Simulation summary

rhombohedral ordered PbS0.25Se0.75 [R-3m] by HSE06 hybrid DFT → computed minimum direct energy gap 0.785 eV
tetragonal B2 C1 Se1 [I-42d], at 5 GPa by HSE06 hybrid DFT → computed minimum direct energy gap 1.561 eV
tetragonal Ag2 Ga1 S4 Y1 [I-4], on the lattice of ScAg2GaS4 by HSE06 hybrid DFT → computed minimum direct energy gap 2.942 eV
monoclinic C2 Si1 Zr1 [Cm] by CAM-B3LYP → computed minimum direct energy gap 4.008 eV
orthorhombic Ge1 Si2 [Imma], +1% uniaxial strain along [010] by DFT-LDA → computed minimum direct energy gap 0.796 eV
monoclinic Br3 F1 H1 Rb5 [Cm] by GGA-PBEsol → computed minimum direct energy gap 3.437 eV
cubic Au1 Cl3 Cs1 K3 [Pm-3m], -3% biaxial strain in the (111) plane by HISS+SOC → computed minimum direct energy gap 4.510 eV
monoclinic Br1 I1 Pb1 [P21/m], +1% biaxial strain in the (100) plane by HSE06 hybrid DFT → computed minimum direct energy gap 3.178 eV
monoclinic Si [C2/m] by HSE06 hybrid DFT → computed minimum direct energy gap 1.147 eV [experiment: Si (Fd-3m): smallest direct gap = 3.4 eV (300 K)]
stannite-type CuMn2InSe4 [I-42m], -2.25% biaxial strain in the (001) plane by r2SCAN meta-GGA → computed minimum direct energy gap 1.218 eV
SnGeSi6 [Pm], +1.5% shear strain between [100] and [001] by HSE06 hybrid DFT → computed minimum direct energy gap 0.660 eV
triclinic Ag4 O3 S3 [P1], +1% biaxial strain in the (100) plane by evGW0@r2SCAN (remark: doubtful) → computed minimum direct energy gap 0.576 eV
trigonal Cd1 Se2 Sn2 Te1 [P3m1], +1.5% biaxial strain in the (0001) plane by HISS+SOC → computed minimum direct energy gap 0.504 eV, E(ε) − E(0) 3.249 meV atom⁻¹, average of the two in-plane principal stresses (tension taken as positive) 1.217 GPa
PdF4 [Fdd2], +1.6% biaxial strain in the (001) plane by DFT-LDA → computed minimum direct energy gap 0.819 eV
orthorhombic As1 Ga5 P1 Sb3 [Imm2], at 1 GPa by GGA-PBEsol → computed minimum direct energy gap 0.170 eV
trigonal Cd1 Hg1 Mg2 Te4 [P3m1] by HSE06 hybrid DFT → computed minimum direct energy gap 1.335 eV
rhombohedral Bi1 Lu1 O3 [R-3], at 2 GPa by PBE0 → computed minimum direct energy gap 4.324 eV
monoclinic Al2 O7 Si2 [C2/m] by PBEsol+D3(BJ) → computed minimum direct energy gap 5.408 eV
4H-SnS2, +3.6% shear strain between [0001] and [1-100] by B3LYP → computed minimum direct energy gap 2.997 eV [experiment: unstrained SnS2 (CdI2 type (C6), P-3m1): smallest direct gap = 2.88 eV (direct transition, optical absorption)]
ScBiO4 [C2/c] by r2SCAN meta-GGA → computed minimum direct energy gap 1.380 eV
Y4C2SSe [P-6m2] by HSE12 (remark: doubtful) → computed minimum direct energy gap 1.240 eV
tetragonal Ge1 P2 Sr1 [I-42d] by GW (G₀W₀@r2SCAN) → computed minimum direct energy gap 2.097 eV
tetragonal Al2 As3 Ga1 [I-4m2], +2% uniaxial strain along [001] by HSE06 hybrid DFT → computed minimum direct energy gap 2.101 eV
tetragonal Ag1 Cd1 Cu1 Ge1 S4 [I-4] by HSE06 hybrid DFT → computed minimum direct energy gap 1.506 eV
β-AuSe, +0.5% uniaxial strain along [001] by HISS+SOC (remark: doubtful) → computed minimum direct energy gap 1.829 eV
Ba4PbTeSe4 [I4/m], on the lattice of Sr4PbTeSe4 by HSE06 hybrid DFT → computed minimum direct energy gap 2.403 eV
rhombohedral C1 Cd1 N2 [R-3m], +1.5% uniaxial strain along [11-20] by HSE06 hybrid DFT → computed minimum direct energy gap 3.650 eV
Sb2Se2Te [R-3m] by HSE06+D3(BJ) → computed minimum direct energy gap 0.544 eV
roquesite (CuInS2) by TASK → computed minimum direct energy gap 0.862 eV [experiment: band gap = 1.55 eV (chalcopyrite, single crystal, optical absorption)]
3R-InSe, +3% uniaxial strain along [1-100], other dimensions held by HSE06+D3(BJ) → computed minimum direct energy gap 0.906 eV [experiment: unstrained InSe (rhombohedral, R3m): smallest direct gap = 1.35 eV]
monoclinic As1 Cd2 Ge2 P3 [C2] by SG4 → computed minimum direct energy gap 0.619 eV
orthorhombic Ge1 Hf2 O8 Si1 [Cmm2] by mBJ → computed minimum direct energy gap 4.807 eV